Pt₉MgAl₂ (P3̄m1), at the lattice parameters of Pt₉Al₂Ga by PET-OMat-S (machine-learned potential) (remark: without LO-TO splitting) → top optical phonon 284 cm⁻¹
CdI2-type silicon(IV) sulfide, under uniaxial strain of +1% in the [112̄0] direction by PBEsol+D3(BJ) (remark: without LO-TO splitting) → top optical phonon 581 cm⁻¹ [experiment: unstrained SiS2 (bulk chain structure of edge-sharing tetrahedra, Ibam): highest zone-centre phonon 630 cm⁻¹ (Raman)]
CdBe₃S₃Se (Pmm2), under uniaxial strain of +3% in the [100] direction by HSE06 (remark: without LO-TO splitting) → top optical phonon 607 cm⁻¹
SnMg₃O₄ (P4̄m2) by GGA-PBEsol (remark: without LO-TO splitting) → top optical phonon 597 cm⁻¹
Na2ScO6Br (R-3) by MACE-MPA-0 (machine-learned potential) (remark: without LO-TO splitting) → top optical phonon 676 cm⁻¹
PdCu4 (I4/m) by MACE-MPA-0 (machine-learned potential) (remark: without LO-TO splitting) → top optical phonon 207 cm⁻¹
Rb₃BrI₂ (P3̄m1), at the lattice parameters of K₃BrI₂ by GGA-PBEsol (remark: without LO-TO splitting) → top optical phonon 115 cm⁻¹
Hg₂Mg₃S₂Te₃ (Imm2) by r²SCAN (remark: without LO-TO splitting) → top optical phonon 322 cm⁻¹
Pd2Cu3 (C2/m) by HSE06 (remark: without LO-TO splitting) → top optical phonon 210 cm⁻¹
VMoPd (P4/nmm) by GGA-PBEsol (remark: without LO-TO splitting) → top optical phonon 270 cm⁻¹
ordered Sc₀.₈Al₀.₂N (Immm) by GGA-PBEsol (remark: without LO-TO splitting) → top optical phonon 690 cm⁻¹
TiPtAg (I4mm) by r²SCAN (remark: without LO-TO splitting) → top optical phonon 242 cm⁻¹
Mn2CoSn (F-43m), -2% biaxial strain in the (111) plane by r²SCAN (remark: without LO-TO splitting) → top optical phonon 262 cm⁻¹
half-Heusler TiPdSn by PET-MAD-S 1.6 (machine-learned potential) (remark: without LO-TO splitting) → top optical phonon 220 cm⁻¹
HgTe (F-43m), +1.2% biaxial strain in the (001) plane by r²SCAN (remark: without LO-TO splitting) → top optical phonon 100 cm⁻¹ [experiment: HgTe (zinc blende, F-43m): highest zone-centre phonon 116 cm⁻¹ (film, 1.5 K, resonant Raman scattering)]
InScAl₃Sb₅ (Imm2) by GGA-PBEsol (remark: without LO-TO splitting) → top optical phonon 320 cm⁻¹
Ag₂CdPbS₂Se₂ (Fmm2), +2.4% shear, axes [100] and [010] by r²SCAN (remark: without LO-TO splitting) → top optical phonon 267 cm⁻¹
HfTa₂Al₄ (I4/mmm) by SevenNet-0 (machine-learned potential) (remark: without LO-TO splitting) → top optical phonon 373 cm⁻¹
KNa₂PO₃S (Cm), -1.5% biaxial strain in (001), no Poisson relaxation by r²SCAN (remark: without LO-TO splitting) → top optical phonon 1061 cm⁻¹
InGa₃PSb₃ (Pmm2) by GGA-PBEsol (remark: without LO-TO splitting) → top optical phonon 300 cm⁻¹
AuIn₂ (Fm3̄m) by PBEsol+D3 (remark: without LO-TO splitting) → top optical phonon 130 cm⁻¹
Sr₂NiCu (Amm2) by GGA-PBEsol (remark: without LO-TO splitting) → top optical phonon 211 cm⁻¹
HfZr3Pt2N2 (P3m1) by MACE-MPA-0 (machine-learned potential) (remark: without LO-TO splitting) → top optical phonon 361 cm⁻¹
ordered Cs₀.₅K₀.₅Br (R3̄m), pressurized to 1 GPa by PET-MAD-S 1.6 (machine-learned potential) (remark: without LO-TO splitting) → top optical phonon 134 cm⁻¹
ordered Cd₀.₇₅Hg₀.₂₅Te (R3m) by HSE06 (remark: without LO-TO splitting) → top optical phonon 155 cm⁻¹
LaAu₂Zn₂ (I4/mmm), under uniaxial strain of +1.5% in the [001] direction by HSE06 (remark: without LO-TO splitting) → top optical phonon 157 cm⁻¹
Fr₂MoAuI₆ (Fm3̄m) by HSE06 (remark: without LO-TO splitting) → top optical phonon 165 cm⁻¹
Ba₄Y₃LuO₁₀ (Cm), ε_biax = -2% in the (010) plane by GGA-PBEsol (remark: without LO-TO splitting) → top optical phonon 692 cm⁻¹
TiNbSe4 (P2/m), -2% biaxial strain in the (001) plane by HSE06+D3(BJ) (remark: without LO-TO splitting) → top optical phonon 352 cm⁻¹
RbNaTeCl6 (P312), -3.6% uniaxial strain along [1-100] by r2SCAN+D3(BJ) (remark: without LO-TO splitting) → top optical phonon 282 cm⁻¹
scandium orthovanadate (ScVO₄) (P2/c) by r²SCAN (remark: without LO-TO splitting) → top optical phonon 864 cm⁻¹ [experiment: ScVO4 (I41/a): highest zone-centre phonon 826.1 cm⁻¹ (powder, Raman)]
Ru₇Pd (Im3̄m) by GGA-PBEsol (remark: without LO-TO splitting) → top optical phonon 241 cm⁻¹